DFT results

At the LDA level, BaSrHf2O6 (Amm2) (-1% biaxial strain in the (001) plane) shows a directional harmonic mean hole mass ⟨1/mh*⟩⁻¹ of 1.182 m0, an E(ε) − E(0) of 3.408 meV atom⁻¹ and a half-trace of the in-plane stress tensor (compression negative) of -3.801 GPa.

According to PBE, Re2MoO9 (P4/mmm) (-3% uniaxial strain along [110]) has a mean density of states in a window of roughly ±0.4 eV centred on EF of 0.172 states/eV per atom, an E(ε) − E(0) of 8.817 meV atom⁻¹ and a uniaxial stress (tension positive) of -6.622 GPa.

According to PBEsol, ZrTiO4 (I-4m2) (-1.2% uniaxial strain along [110]) has an a-axis length of 3.868 Å, a cell length c of 10.18 Å, a density of 4.430 g/cc, an average nearest-neighbour interatomic distance of 1.975 Å, a shortest center-to-vertex distance in the Ti coordination polyhedron of 1.964 Å and a distance from Ti to its farthest first-shell neighbor of 1.970 Å. Experimentally, unstrained ZrTiO4 (orthorhombic, Pbcn) has a density of 5.15 g/cm³ (theoretical density from unit cell).

According to PBEsol, SrPbZr2O6 (I-42m) (-3% biaxial strain in the (001) plane) has an electron effective mass m* of 0.50 m0.

According to r2SCAN, Co2Pd3Ni3Ge8 (Pm) (+1.6% biaxial strain in the (100) plane) has a mean density of states in a window of roughly ±0.4 eV centred on EF of 0.352 states/eV per atom.

At the PET-OMat-S (machine-learned potential) level, B1 PbSe (-0.8% biaxial strain in the (001) plane) shows a frequency of the lowest Γ-point optical mode (negative values denote imaginary frequencies) of 25.41 cm^-1.

At the AM05 level, CsPbBr2Cl (P4/mmm) (+2% biaxial strain in the (110) plane, other dimensions held) shows an E(ε) − E(0) of 5.596 meV atom⁻¹ and a half-trace of the in-plane stress tensor (compression negative) of 1.068 GPa.

According to r2SCAN, FeMn3Te4 (C2/m) has a magnetic moment of 0.1 μB/atom.

According to r2SCAN, TaNbVN3 (Pm) has an a-axis length of 4.988 Å, a unit cell dimension b of 2.893 Å, a cell length c of 8.434 Å, a density of 10.01 g/cc, an average nearest-neighbour interatomic distance of 2.159 Å and a conventional unit-cell parameter β of 90.01 degrees.

At the PBE+D3(BJ) level, Mo2Re2S5Se3 (Cm) (+3.6% biaxial strain in the (100) plane) shows a distance from Se to its farthest first-shell neighbor of 2.555 Å and a lattice strain perpendicular to the (100) planes of -2.128 %.

According to PBEsol, PbCaO2 (P-6m2) has a formation energy of -1.9 eV per atom.

At the TPSS level, Zr5NbN6 (P-3m1) (remark: doubtful: it includes the strain energy of another functional's geometry) shows a formation energy of -1.7 eV per atom.

At the LDA level, ScCu2InO4 (C2/m) (-2% biaxial strain in the (001) plane) shows an electron effective mass m* of 0.52 m0.

According to PBE, InAlPAs (P3m1) has a volume of 25 Å^3/atom.

According to r2SCAN, Ba3P (P63/mcm) (at 4 GPa) has a mean density of states in a window of roughly ±0.2 eV centred on EF of 0.846 states/eV per atom.

At the PBEsol level, ZrO2 (P42/nmc) shows an εs of 50. In the lab, ZrO2 (P42/nmc) shows a static permittivity of 26 (tetragonal, ceramic, 298 K, at 100 kHz).

At the PBEsol level, B3PAsSb (P3m1) shows a calculated VBM–CBM gap of 0.5 eV.

According to HSE06, Cu4SnP10 (R3m) has a calculated VBM–CBM gap of 1.0 eV.

At the PBE level, CsH2PO4 (P21/m) (-0.75% biaxial strain in the (001) plane) shows a distance from O to its farthest first-shell neighbor of 1.517 Å and a lattice strain perpendicular to the (001) planes of 0.657 %.

According to PBE, Ba2RuSnO6 (P4/mmm) (+1% biaxial strain in the (001) plane) (remark: doubtful: the run may have ended in a false, metastable or unconverged electronic or spin state) has a magnetic moment of 0.0 μB/atom.

At the PBE level, GeSi13 (R3m) (+2% biaxial strain in the (0001) plane, other dimensions held) shows a directional harmonic mean hole mass ⟨1/mh*⟩⁻¹ of 0.213 m0, an E(ε) − E(0) of 11.03 meV atom⁻¹ and a half-trace of the in-plane stress tensor (compression negative) of 4.106 GPa.

According to PET-OMat-S (machine-learned potential), HfZrO4 (I41/a) (+1.5% shear strain between [110] and [001]) has an E(ε) − E(0) of 0.101 meV atom⁻¹ and a shear stress of 0.208 GPa.

According to r2SCAN, GaN (+2.4% biaxial strain in the (11-20) plane) (remark: without LO-TO splitting) has a highest optical phonon frequency at Γ of 658 cm^-1. Measurements on unstrained GaN (P63mc) find a highest zone-centre phonon of 692 cm⁻¹ (300 K, inelastic x-ray scattering).

According to MACE-MPA-0 (machine-learned potential), SrTiNi2Sb2 (R3m) has a formation energy of -0.6 eV per atom.

According to PBEsol, Ta4NbCr3C4 (Pm) has a mean density of states in a window of roughly ±0.4 eV centred on EF of 0.547 states/eV per atom.

At the MACE-MPA-0 (machine-learned potential) level, hR6-CaSi2 shows a volume of 22 Å^3/atom. Experimentally, CaSi2 (P-3m1) has a volume of 22.25 Å³/atom (diffraction).

According to LDA, BaSn2PAs (P4mm) (at 6 GPa) (remark: doubtful) has a mean density of states in a window of roughly ±0.2 eV centred on EF of 0.387 states/eV per atom.

According to PBE, Ag3NbO4 (C2/c) has a volume of 16 Å^3/atom.

According to MACE-MPA-0 (machine-learned potential), Sn3GeSi2N8 (Pm) (remark: without LO-TO splitting) has a highest optical phonon frequency at Γ of 829 cm^-1.

According to r2SCAN, InBAlAs3 (Cm) has a volume of 21 Å^3/atom.

According to LDA, GaAlAs2 (Pmc21) has a density of 4.604 g/cc, an average nearest-neighbour interatomic distance of 2.430 Å, an a-axis length of 3.968 Å, a unit cell dimension b of 6.863 Å, a cell length c of 6.531 Å and an As-site bond length averaged over the 4 nearest neighbours of 2.435 Å.

According to LDA, Ga2SiTe (P3m1) has a calculated VBM–CBM gap of 0.0 eV.